| formula | space group | theory | remark | volume per atom [Å³/atom] | experiment |
|---|---|---|---|---|---|
| monoclinic InSbSTe2 | Pm, no. 6 | rVV10 | - | 30.1 | - |
| Ta2Ni5 | Ibam | PET-OMat-S (machine-learned potential) | - | 12.8 | - |
| RbScS2 | R-3m | PET-OMat-S (machine-learned potential) | - | 24.7 | volume = 23.98 Å³/atom (293 K, diffraction) |
| orthorhombic WMoC2 | Imm2, no. 44 | PBEsol | - | 10.2 | - |
| Rb2MnF5 | P4/mmm | r2SCAN | not the ground state | 18.8 | - |
| trigonal SrCa5Zn4Ga2 | P3m1, no. 156 | PBEsol | - | 24.3 | - |
| Ti4AlSnC2 | P-6m2 | PET-OMat-S (machine-learned potential) | - | 14.5 | - |
| Cd2HgMgTe4 | P1 | HSE06 | - | 34.9 | - |
| MgGaAlSe3Te | P1 | PET-OMat-S (machine-learned potential) | - | 28.1 | - |
| monoclinic Sr2Pt2AlGa3Si2 | C2, no. 5 | r2SCAN | - | 19.7 | - |
| monoclinic SrLiBiTe3 | P21/m, no. 11 | r2SCAN | - | 33.3 | - |
| monoclinic Ni3Pt5Pd6Al2 | C2, no. 5 | r2SCAN | - | 14.1 | - |
| KRbCd2F6 | Fm-3m | PET-MAD-S 1.6 (machine-learned potential) | - | 16.9 | - |
| orthorhombic Ru3WNi2Cu2Al8 | Fmmm, no. 69 | PBEsol | - | 13.1 | - |
| rhombohedral In5AlAs6 | R3, no. 146 | PBEsol | - | 27.1 | - |
| MnCoGa | I4mm | r2SCAN | - | 12.8 | - |
| orthorhombic InAl2BP4 | Amm2, no. 38 | SevenNet-l3i5 (machine-learned potential) | - | 19.2 | - |
| monoclinic Ra2Mg2SbPH2 | Pm, no. 6 | PET-MAD-S 1.6 (machine-learned potential) | - | 25.7 | - |
| orthorhombic SrZrO3 (strontium zirconate) | Imma, no. 74 | rigid-ion Morse (force field) | - | 14.1 | SrZrO3 (Pnma): volume = 13.79 Å³/atom (diffraction) |
| rhombohedral Au9In3BiSb2 | R3, no. 146 | r2SCAN | - | 22.7 | - |
| orthorhombic HfSnS4 | Imma, no. 74 | r2SCAN | - | 23.5 | - |
| monoclinic BaAl2O4 (barium aluminate) | C2, no. 5 | LDA | - | 14.3 | BaAl2O4 (P6322): volume = 14.82 Å³/atom (diffraction) |
| orthorhombic PdAu | Pmma, no. 51 | MACE-MPA-0 (machine-learned potential) | - | 16.9 | - |
| cubic Ru4Pd4Sb3As | P-43m, no. 215 | optB86b-vdW | - | 17.9 | - |